Computed values

tetragonal magnesium zinc selenide MgZn₄Se₅ (I-4, No. 82) by DFT-r2SCAN → lattice constant a 9.045 Å, lattice constant c 5.726 Å, density 4.826 g/cm³, mean distance to the nearest neighbour 2.466 Å, mean distance from Se to its 4 nearest neighbours 2.479 Å
orthorhombic In₄GaP₂As₃ (Imm2, No. 44), +2% equibiaxial strain in (001) by DFT-r2SCAN → lattice constant a 4.273 Å, lattice constant b 4.283 Å, lattice constant c 29.14 Å, density 5.080 g/cm³, mean distance to the nearest neighbour 2.567 Å, shortest distance from Ga to its first shell of neighbours 2.465 Å
tetragonal Bi₂OS₂ (P4/nmm, No. 129) by HSE06+D3 → lattice constant a 3.927 Å, lattice constant c 13.97 Å, density 7.678 g/cm³, mean distance to the nearest neighbour 2.488 Å, shortest distance from O to its first shell of neighbours 2.327 Å, longest distance from O to its first shell of neighbours 2.327 Å; vs experiment: a = 3.961, c = 13.808 Å (powder XRD)
La2RuC (Immm) by DFT-PBEsol → lattice constant a 3.719 Å, lattice constant b 3.888 Å, lattice constant c 14.16 Å, density 6.342 g/cm³, mean distance to the nearest neighbour 2.241 Å
Sc2InAl3N6 (P-3m1), +1.6% biaxial strain in the (0001) plane by DFT-r2SCAN → lattice constant a 3.100 Å, lattice constant c 14.87 Å, density 4.961 g/cm³, mean distance to the nearest neighbour 2.144 Å, shortest distance from Sc to its first shell of neighbours 2.224 Å, longest distance from Sc to its first shell of neighbours 2.225 Å
monoclinic TiHgCu₂SSe₃ (Cm, No. 8) by DFT-r2SCAN → lattice constant a 8.048 Å, lattice constant b 8.050 Å, lattice constant c 6.840 Å, density 5.938 g/cm³, mean distance to the nearest neighbour 2.369 Å, β of the conventional cell 125.6 °
tetragonal CdSiN₂ (I-42d, No. 122), at a pressure of 4 GPa by DFT-r2SCAN → lattice constant a 4.786 Å, lattice constant c 8.090 Å, density 6.039 g/cm³, mean distance to the nearest neighbour 1.870 Å, shortest distance from N to its first shell of neighbours 1.737 Å, longest distance from N to its first shell of neighbours 1.737 Å
rhombohedral In₅N₂PAs₂ (R3m, No. 160), +2.4% equibiaxial strain in (0001) by DFT-r2SCAN → lattice constant a 4.055 Å, lattice constant c 48.61 Å, density 5.634 g/cm³, mean distance to the nearest neighbour 2.379 Å, shortest distance from As to its first shell of neighbours 2.566 Å, longest distance from As to its first shell of neighbours 2.648 Å
orthorhombic Ta-Al compound Ta₃Al₅ (Cmmm, No. 65) by DFT-r2SCAN → lattice constant a 8.102 Å, lattice constant b 8.408 Å, lattice constant c 3.801 Å, density 8.694 g/cm³, mean distance to the nearest neighbour 2.757 Å
LiSn2I5 (C2), +1% uniaxial strain along [100] by DFT-r2SCAN → lattice constant a 14.29 Å, lattice constant b 6.341 Å, lattice constant c 10.04 Å, density 4.519 g/cm³, mean distance to the nearest neighbour 2.993 Å, shortest distance from I to its first shell of neighbours 2.895 Å
trigonal Hg₃MgSe₂Te₂ (P3m1, No. 156), at a pressure of 8 GPa by DFT-PBEsol → lattice constant a 4.253 Å, lattice constant c 14.01 Å, density 7.866 g/cm³, mean distance to the nearest neighbour 2.587 Å, mean distance from the Hg site to its 4 nearest neighbours 2.608 Å
orthorhombic SnPb₃S₂Se₂ (Cmmm, No. 65), at a pressure of 2 GPa by DFT-r2SCAN → lattice constant a 8.437 Å, lattice constant b 11.96 Å, lattice constant c 4.219 Å, density 7.511 g/cm³, mean distance to the nearest neighbour 2.967 Å, shortest distance from Pb to its first shell of neighbours 2.983 Å
monoclinic Bi₂SSeCl₂ (Cm, No. 8) by r²SCAN+D3(BJ) → lattice constant a 7.036 Å, lattice constant b 4.063 Å, lattice constant c 12.14 Å, density 5.740 g/cm³, mean distance to the nearest neighbour 2.825 Å, mean distance from S to its 3 nearest neighbours 2.723 Å
AgCuHgGeSe4 (I-4) by DFT-r2SCAN → lattice constant a 5.920 Å, lattice constant c 11.33 Å, density 6.362 g/cm³, mean distance to the nearest neighbour 2.466 Å
Cu2Co2PtNi (P4/mmm) by DFT-r2SCAN → lattice constant a 2.598 Å, lattice constant c 10.60 Å, density 11.58 g/cm³, mean distance to the nearest neighbour 2.511 Å, mean distance from Ni to its 12 nearest neighbours 2.511 Å
orthorhombic magnesium zinc oxide MgZnO₂ (Cmmm, No. 65) by DFT-r2SCAN → lattice constant a 7.766 Å, lattice constant b 7.780 Å, lattice constant c 3.269 Å, density 4.092 g/cm³, mean distance to the nearest neighbour 1.946 Å, shortest distance from O to its first shell of neighbours 1.936 Å